Computed values

With r2SCAN+D3(BJ), we obtain for P substituting for S (site 4 of 4) in W3MoS4Se2Te2 (space group P3m1) (1 in 16) a lattice parameter a of 3.286 Å, a lattice constant c of 25.84 Å, a mean distance between the dopant and its 3 nearest neighbours of 2.438 Å and a lattice volume change on a per-atom basis of -0.571 %. With r2SCAN, we obtain for orthorhombic ordered Ga0.5Al0.5Sb (space group C222, orthorhombic) a lattice parameter a of 6.152 Å, a length of lattice vector b of 18.48 Å and a lattice constant c of 6.157 Å. With r2SCAN, we obtain for Al_Hg (site 2 of 2) in triclinic CdHgZnSe3 (space group P1, triclinic) (1/4 substitution) a lattice parameter a of 4.223 Å, a length of lattice vector b of 6.862 Å, a lattice constant c of 11.29 Å, a mean distance between the dopant and its 4 nearest neighbours of 2.444 Å and a lattice volume change on a per-atom basis of -0.664 %. With r2SCAN, we obtain for monoclinic YSc3Al2N6 (space group Cm, monoclinic) a lattice parameter a of 16.25 Å, a length of lattice vector b of 3.132 Å, a lattice constant c of 5.459 Å and a lattice angle β of the conventional cell of 108.8 degrees. Calculations on Hf2MoZn2 (space group Cmmm) with r2SCAN yield a lattice parameter a of 3.658 Å, a length of lattice vector b of 14.37 Å and a lattice constant c of 3.369 Å. With r2SCAN, we obtain for RuO2 (space group P42/mnm) a lattice parameter a of 4.483 Å and a lattice constant c of 3.112 Å. As measured, it has a = 4.492, c = 3.106 Å (rutile, 295 K). With r2SCAN, we obtain for tetragonal NbMnPd2 (space group P4/mmm, tetragonal) a lattice parameter a of 3.917 Å and a lattice constant c of 3.962 Å. Calculations on Pb_In in cubic Y6In2O (space group Fm-3m, cubic) (1/8 substitution) with r2SCAN yield a lattice parameter a of 9.688 Å, a mean distance between the dopant and its 12 nearest neighbours of 3.438 Å and a lattice volume change on a per-atom basis of 0.179 %. Calculations on Au_Ni in cubic ZrNi4In (space group F-43m, cubic) (1/16 substitution) with r2SCAN yield a lattice parameter a of 6.922 Å, a mean distance between the dopant and its 6 nearest neighbours of 2.535 Å and a lattice volume change on a per-atom basis of 2.677 %. With PBEsol, we obtain for tetragonal Ba2Cu2CoO2S2 (space group I4/mmm, tetragonal) a lattice parameter a of 3.851 Å, a lattice constant c of 19.80 Å, a density ρ of 6.298 g/cm3, an average nearest-neighbor distance of 2.294 Å and a mean separation ⟨d⟩ between sulfur and its 4 closest neighbors of 2.360 Å. When it is measured, a = 4.064, c = 18.887 Å (298 K, time-of-flight neutron powder diffraction). Calculations on La_Pu in tetragonal PuRu2Si2 (space group I4/mmm, tetragonal) (1/5 substitution) with PBEsol yield a lattice parameter a of 4.124 Å, a lattice constant c of 9.702 Å, a mean distance between the dopant and its 16 nearest neighbours of 3.194 Å and a lattice volume change on a per-atom basis of 1.359 %. With r2SCAN, we obtain for Ru_Si in AlB2-type yttrium disilicide (1/16 substitution) a lattice parameter a of 4.061 Å, a lattice constant c of 4.007 Å, a mean distance between the dopant and its 3 nearest neighbours of 2.276 Å and a lattice volume change on a per-atom basis of -0.261 %. With r2SCAN+rVV10, we obtain for orthorhombic MoVSe4 (space group Pmma, orthorhombic) a lattice parameter a of 12.85 Å, a length of lattice vector b of 3.306 Å and a lattice constant c of 5.782 Å. Calculations on Bi substituting for Ir in NiAs-type IrSn (space group P63/mmc, hexagonal) (Bi doping level: 16.7%) with r2SCAN yield a lattice parameter a of 4.222 Å, a lattice constant c of 5.489 Å, a mean distance between the dopant and its 8 nearest neighbours of 2.983 Å and a lattice volume change on a per-atom basis of 9.149 %. With r2SCAN, we obtain for P substituting for As in Rb2KAs (space group P63/mmc) (1 in 8) a lattice parameter a of 5.870 Å, a lattice constant c of 10.83 Å, a mean distance between the dopant and its 11 nearest neighbours of 3.651 Å and a lattice volume change on a per-atom basis of -0.727 %. Calculations on Fe6B2Si (space group Immm) with r2SCAN yield a lattice parameter a of 6.646 Å, a length of lattice vector b of 6.901 Å and a lattice constant c of 7.836 Å. With r2SCAN, we obtain for hexagonal Y3CBi (space group P63/mmc, hexagonal) a lattice parameter a of 6.817 Å, a lattice constant c of 6.085 Å, a density ρ of 6.614 g/cm3, an average nearest-neighbor distance of 2.615 Å and a shortest interatomic contact of 2.416 Å. Calculations on In3AlAs3P (space group P4/mmm) with r2SCAN yield a lattice parameter a of 3.926 Å, a lattice constant c of 11.08 Å, a density ρ of 6.098 g/cm3, an average nearest-neighbor distance of 2.678 Å and a mean separation ⟨d⟩ between aluminum and its 6 closest neighbors of 2.709 Å. With r2SCAN, we obtain for cubic WNi3 (space group Pm-3n, cubic) a lattice parameter a of 4.549 Å. Calculations on Ir_Co in orthorhombic Ca2CoNiN2 (space group Pmmm, orthorhombic) (1/4 substitution) with r2SCAN (remark: doubtful: the cells may be in different spin or electronic states, so their differences needn't come from the stated change) yield a lattice parameter a of 3.609 Å, a length of lattice vector b of 3.513 Å, a lattice constant c of 7.069 Å, a mean distance between the dopant and its 2 nearest neighbours of 1.881 Å and a lattice volume change on a per-atom basis of 2.860 %. Calculations on monoclinic WMoS3Te (space group Cm, monoclinic) with r2SCAN+D3(BJ) yield a lattice parameter a of 13.16 Å, a length of lattice vector b of 3.256 Å, a lattice constant c of 5.616 Å, a density ρ of 7.010 g/cm3, an average nearest-neighbor distance of 2.452 Å and a lattice angle β of the conventional cell of 97.45 degrees. With r2SCAN, we obtain for rhombohedral Au2GeSb (space group R-3m, rhombohedral) a lattice parameter a of 3.961 Å, a lattice constant c of 18.65 Å, a density ρ of 11.57 g/cm3, an average nearest-neighbor distance of 2.722 Å and a shortest interatomic contact of 2.676 Å. Calculations on trigonal Ti6NO2 (space group P-31m, trigonal) with r2SCAN yield a lattice parameter a of 5.138 Å, a lattice constant c of 4.768 Å, a density ρ of 5.077 g/cm3, an average nearest-neighbor distance of 2.071 Å and a shortest interatomic contact of 2.060 Å. Calculations on Pb substituting for Sn (next to 4 S and 2 Se) in ZrSnS3Se (space group C2/m) (1 in 4) with r2SCAN yield a lattice parameter a of 12.84 Å, a length of lattice vector b of 7.520 Å, a lattice constant c of 7.508 Å, a mean distance between the dopant and its 6 nearest neighbours of 2.762 Å and a lattice volume change on a per-atom basis of 1.874 %.